{"compound": "ordered Sc2Se0.5Te2.5", "space_group": "Cm, monoclinic", "method": "LDA", "remark": "doubtful: it includes the strain energy of another functional's geometry", "formation energy from the elements [eV per atom]": -1.17}
{"compound": "Cs2AgScCl6", "space_group": "Fm-3m, cubic", "method": "r2SCAN", "mean atomic volume [Å3/atom]": 28.7}
{"compound": "CsCl-type YMg", "method": "PBEsol", "mean atomic volume [Å3/atom]": 26.5, "expt.": "volume 27.65 Å³/atom (diffraction)"}
{"compound": "HfZrSi2O8", "space_group": "I-4m2, tetragonal", "system": "uniaxially strained by +1% along [001]", "method": "PBE", "E_strained − E_unstrained [meV/atom]": 1.102, "uniaxial stress (tension positive) [GPa]": 3.348}
{"compound": "ordered AlSb0.25As0.75", "space_group": "P-43m, cubic", "method": "PBEsol+D3(BJ)", "mean atomic volume [Å3/atom]": 23.8}
{"compound": "HfO2 (hafnium oxide)", "space_group": "Pca21, orthorhombic", "system": "-1.2% equibiaxial strain in (001)", "method": "SevenNet-l3i5 (machine-learned potential)", "mean atomic volume [Å3/atom]": 11.1, "expt.": "unstrained HfO2 (P21/c): volume 11.53 Å³/atom (diffraction)"}
{"compound": "PbZnSe2", "space_group": "R-3m, rhombohedral", "method": "PET-MAD-S 1.6 (machine-learned potential)", "remark": "without LO-TO splitting", "highest Γ-point phonon frequency [cm^-1]": 171}
{"compound": "Ge3Sn", "space_group": "P-4m2", "system": "+2% biaxial strain in the (100) plane", "method": "PBEsol", "density of electronic states g(E) within roughly 0.2 eV on either side of the Fermi level [states/eV per atom]": 0.089}
{"compound": "NaSi2N3", "space_group": "Cmc21, orthorhombic", "system": "uniaxially strained by -2.4% along [010]", "method": "PBEsol", "E_strained − E_unstrained [meV/atom]": 5.611, "uniaxial stress (tension positive) [GPa]": -6.920}
{"compound": "TiSiC2", "space_group": "P3m1, trigonal", "method": "PBEsol", "elastic tensor component C13 [GPa]": 135.9, "elastic tensor component C33 [GPa]": 192.2, "elastic tensor component C44 [GPa]": 70.82}
{"compound": "CuGaSSe", "space_group": "P-3m1, trigonal", "method": "PBE+D3(BJ)", "density of electronic states g(E) within roughly 0.2 eV on either side of the Fermi level [states/eV per atom]": 0.439}
{"compound": "GaAs (gallium arsenide)", "system": "with the lattice vectors of GaP", "method": "PBEsol+D3(BJ)", "hole conductivity effective mass (directional harmonic mean) [m_0]": 0.134, "expt.": "unstrained GaAs (F-43m): hole mass 0.51 m_e (300 K)"}
{"compound": "GaAlSe3", "space_group": "C2/m, monoclinic", "method": "rev-vdW-DF2", "remark": "doubtful: it includes the strain energy of another functional's geometry", "formation energy from the elements [eV per atom]": -0.64}
{"compound": "WSSe", "space_group": "P-6m2, hexagonal", "method": "rev-vdW-DF2", "elastic tensor component C33 [GPa]": 51.02, "elastic tensor component C44 [GPa]": 15.45, "Voigt-Reuss-Hill Poisson ratio ν_VRH": 0.213}
{"compound": "MgZnSn2O6", "space_group": "R3, rhombohedral", "method": "PET-OMAD-S (machine-learned potential)", "incompressibility [GPa]": 152}
{"compound": "Ga2ScB3P6", "space_group": "P3m1, trigonal", "method": "rev-vdW-DF2", "mean atomic volume [Å3/atom]": 16.3}
{"compound": "ordered Ge0.2Si0.8C", "space_group": "Cm, monoclinic", "method": "GFN1-xTB (tight binding)", "incompressibility [GPa]": 197}
{"compound": "MgS2", "space_group": "C2/m, monoclinic", "method": "HSE06@PBE", "calculated bandgap energy [eV]": 2.06}
{"compound": "SrAl4O7 (strontium dialuminate)", "space_group": "C2/c, monoclinic", "system": "uniaxially strained by -1.2% along [100]", "method": "PBEsol", "longest O–neighbour distance in the first coordination sphere [Å]": 1.815, "mean strain normal to the load axis [%]": 0.330}
{"compound": "Sr2ZrTiO6", "space_group": "P4/mmm, tetragonal", "method": "PBEsol", "remark": "doubtful: it includes the strain energy of another functional's geometry", "formation energy from the elements [eV per atom]": -3.27}
{"compound": "Mn3Co3Sn2", "space_group": "P4mm, tetragonal", "method": "PBE", "remark": "not the ground state; doubtful: it includes the strain energy of another functional's geometry", "formation energy from the elements [eV per atom]": 0.15}
{"compound": "Si2GeSn", "space_group": "P3m1", "system": "at 4 GPa", "method": "MACE-MPA-0 (machine-learned potential)", "remark": "without LO-TO splitting", "highest Γ-point phonon frequency [cm^-1]": 430}
{"compound": "Ni3BGe", "space_group": "I4/mcm, tetragonal", "method": "PBE", "mean atomic volume [Å3/atom]": 11.2}
{"compound": "PdSeS", "space_group": "Pca21, orthorhombic", "system": "+1.6% equibiaxial strain in (001)", "method": "rev-vdW-DF2", "remark": "doubtful", "c-axis lattice parameter [Å]": 7.050}